Computed values

crystal, symmetry, system, method, remark, result, lab value
HfVNb2N4, P2/m, -1.6% biaxial strain in the (100) plane, LDA, -, V/N 9.9 Å3/atom, -
trigonal Hf4Al2CN, P-3m1, (0001)-plane biaxial strain: +0.5%, LDA, -, density of states within about 0.2 eV of the Fermi energy 0.356 states/eV per atom; E_strained − E_unstrained 0.711 meV per atom; average of the two in-plane principal stresses (tension taken as positive) 1.501 GPa, -
cubic AlLaO3, -, +2% [110] uniaxial strain, r2SCAN+D3(BJ)-ATM+SOC, -, V/N 10.9 Å3/atom, unstrained AlLaO3 (Pm-3m): volume 11.08 Å³/atom (diffraction)
orthorhombic PbZr3C2Ge2, Cmm2, -, PET-MAD-S 1.6 (machine-learned potential), -, lowest q = 0 optical phonon frequency ν_opt (minus sign if imaginary) 36.16 cm⁻¹, -
trigonal ordered Hg0.25Mg0.75S0.75Se0.25, P3m1, -, LDA, -, calculated energy gap 1.06 eV, -
Mg2Sc2AlGaO8, Pm, -, PBE, doubtful: it includes the strain energy of another functional's geometry, E_form -2.86 eV per atom, -
rutile MgF2, P42/mnm, -0.5% biaxial strain in the (001) plane, PBE+D3(BJ), -, V/N 11.0 Å3/atom, unstrained MgF2 (P42/mnm): volume 10.87 Å³/atom (diffraction)
monoclinic cobalt nickel silicide CoNi3Si4, Pm, (010)-plane biaxial strain: +3%, CHGNet 0.3.0 (machine-learned potential), doubtful: it relaxed to a cell whose proportions differ from the given one's by over 8%, V/N 12.1 Å3/atom, -
β-silicon nitride, -, (0001)-plane biaxial strain: -0.75%, HSE06@PBE, -, calculated energy gap 5.59 eV, unstrained Si3N4 (amorphous): band gap 5.0 eV (298 K)
lithium bismuth bromide LiBiBr4, -, "two-dimensional (2D) nanosheet, in-plane strain: +0.5%, biaxial", PBEsol, -, ionization potential 6.98 eV, -
rhombohedral BiSbSTe2, R3m, -, r2SCAN+rVV10, -, V/N 30.7 Å3/atom, -
trigonal niobium zirconium chromium nitride NbZrCrN3, P3m1, -, MACE-MPA-0 (machine-learned potential), -, E_form -1.02 eV per atom, -
GaAl5P6, Pm, on the lattice of GaAl5As6, PBEsol, -, calculated lowest direct bandgap 1.643 eV, -
orthorhombic Ru3Mo2NiCu2 intermetallic, C222, lattice fixed to that of Ru3Co2NiCu2, PBE, -, density of states within about 0.2 eV of the Fermi energy 0.873 states/eV per atom, -
B1 indium nitride, -, -, BLYP, -, V/N 13.6 Å3/atom, InN (P63mc): volume 15.39 Å³/atom (diffraction)
orthorhombic ordered W0.375Mo0.625N, Pmm2, "Pmm2 chemical order, 44% hetero-pairs", PET-OMat-S (machine-learned potential), -, E_form -0.40 eV per atom, -
cubic Cu4NH, P-43m, (001)-plane biaxial strain: +1.2%, PBEsol, without LO-TO splitting, highest phonon wavenumber at q = 0 (without LO–TO splitting) 1378 cm⁻¹, -
hexagonal molybdenum vanadium selenide MoVSe4, P-6m2, -, rev-vdW-DF2, -, V/N 20.3 Å3/atom, -
rhombohedral ordered In0.2Al0.8Sb, R3m, at 2 GPa, PBE0, -, calculated energy gap 2.16 eV, -
Mo2SeTe3, P3m1, -1.2% biaxial strain in the (0001) plane, rev-vdW-DF2, -, V/N 23.6 Å3/atom, -
orthorhombic lanthanum scandium aluminum oxide La2ScAl3O9, Cmmm, at 4 GPa, PBE, -, longest center-to-vertex distance in the Sc coordination polyhedron 2.651 Å; relative volume change -1.955 %, -
trigonal tin hafnium niobium sulfide SnHfNb2S8, P3m1, -, PBE+D3(BJ), -, V/N 20.2 Å3/atom, -
tetragonal lead tin titanium oxide Pb3SnTi2O9, P4mm, -, PBE, without LO-TO splitting, highest phonon wavenumber at q = 0 (without LO–TO splitting) 854 cm⁻¹, -
orthorhombic chromium diantimonide, Fdd2, (010)-plane biaxial strain: -3%, PBE, -, V/N 22.0 Å3/atom, unstrained CrSb2 (Pnnm): volume 22.59 Å³/atom (diffraction)
trigonal indium yttrium aluminum nitride InY3Al2N6, P3m1, -, HSE06@PBE, -, calculated energy gap 2.08 eV, -
MnVO4, Imma, -, PBE+U, -, magnetization M 0.00 μB per atom, -
rhombohedral calcium stannate, R-3, +0.5% [0001] uniaxial strain, PBEsol, -, calculated lowest direct bandgap 3.339 eV, -
monoclinic CuCrSO5, C2/m, -, PBE+U, -, largest on-site spin moment 3.020 Bohr magnetons, -
FeGa4, Im-3m, -, PBEsol, doubtful, density 6.782 g/cm^3; nearest-neighbor distance averaged over all atoms 2.370 Å; a 5.473 Å; average Fe-site bond length (8 nearest neighbors) 2.370 Å, -
monoclinic iridium ruthenium silicide IrRu3Si4, Pm, -, PBEsol, -, average Ru-site bond length (10 nearest neighbors) 2.637 Å, -
orthorhombic MnFe2 intermetallic, Fmmm, (010)-plane biaxial strain: -1.6%, PBE, -, magnetization M 1.71 μB per atom, -
tetragonal barium lead hafnium oxide BaPbHf2O6, P4/mmm, "-2.4% (001) biaxial strain, out-of-plane dimension fixed", PBEsol, -, CBM effective mass 0.63 m0, -